When Fe$_{3}$PtPd$_{2}$Ni$_{2}$ intermetallic in Amm2 is calculated with r2SCAN meta-GGA, the calculated band gap is 0.00 eV. We ran HSE06+D3(BJ) on SnSSe in Ima2 (71% unlike-species pairs, Ima2 ordering) and found that its calculated band gap is 2.70 eV. In experiments on SnSSe (alloy, P-3m1), the band gap is 1.59 eV (nanostructure, diffuse reflectance). We ran GGA-PBEsol on RhPtAgAl in F-43m (at 5 GPa) and found that its calculated band gap is 0.00 eV. When scheelite-type strontium molybdate in I4$_{1}$/a is calculated with vdW-DF3-opt2, the calculated band gap is 3.74 eV. When Cu$_{9}$In$_{2}$Ge (copper indium germanide) in I4/mmm (67% unlike-species pairs, I4/mmm ordering) is calculated with HSE06 hybrid DFT, the calculated band gap is 0.00 eV. When C$_{26}$H$_{20}$N$_{2}$O$_{4}$Se$_{4}$ in C2/c (at the lattice parameters of C$_{26}$H$_{20}$N$_{2}$O$_{4}$S$_{4}$) is calculated with rev-vdW-DF2, the calculated band gap is 0.89 eV. When SnW$_{3}$Se$_{8}$ (tin tungsten selenide) in Imm2 is calculated with r2SCAN+D3(BJ), the calculated band gap is 0.00 eV. We ran HSE06 hybrid DFT on RaTiF6 in R-3m and found that its calculated band gap is 6.70 eV. We ran B3PW91 on Bi$_{2}$Si$_{3}$O$_{9}$ in P6$_{3}$/m (+1.5% (10$\bar{1}$0) biaxial strain, out-of-plane dimension fixed) and found that its calculated band gap is 5.45 eV. When As2S2Se in R-3m (+0.75% biaxial strain in the (0001) plane) is calculated with rev-vdW-DF2, the calculated band gap is 0.58 eV. As measured, unstrained As2S2Se (amorphous) has an optical gap of 1.79 eV (298 K, glass; edge at 15% transmission, 0.178 cm thick (absorption about 8 cm-1), optical transmission). We ran DFT-LDA on 2H delafossite YCuO$_{2}$ ((10$\bar{1}$0) biaxial strain, ε = -1.2%) and found that its calculated band gap is 2.69 eV. In experiments on unstrained YCuO2 (phase not stated), the optical gap is 3.5 eV. We ran HSE12s on Cs2SiAsP in Ima2 and found that its calculated band gap is 1.82 eV. When PNO2F6 in C2/m (-2% biaxial strain in the (001) plane) is calculated with B1WC, the calculated band gap is 5.45 eV. When AlCrRh4Ga2 in P4/mmm (at 12 GPa) is calculated with HSE06 hybrid DFT, the calculated band gap is 0.00 eV. When Mg5Ir6Al in Immm is calculated with HISS, the calculated band gap is 0.00 eV. We ran vdW-DF3-opt2 on BaTa$_{4}$C$_{6}$ (barium tantalum carbide) in P4/mmm and found that its calculated band gap is 0.00 eV.